First-principles data

formula  space group  case  functional  remark  result  measured
β-TiIr  No. 221  -  r2SCAN+rVV10  -  cell volume per atom 15 Å3/atom  TiIr (P4/mmm): volume = 14.74 Å³/atom (diffraction)
Ba2Cd2O2SeTe  No. 156  -  SevenNet-0 (machine-learned potential)  without LO-TO splitting  ω_max(Γ) 419 1/cm  -
ordered K0.4Li0.6I  No. 12  under +3.6% shear between [001] and [010]  DD-RSH-CAM+SOC  -  computed band gap 5.8 eV  -
LiSnP  No. 166  cell parameters taken from LiSnAs  HSE06 hybrid DFT  -  computed Eg (direct) 0.196 eV  -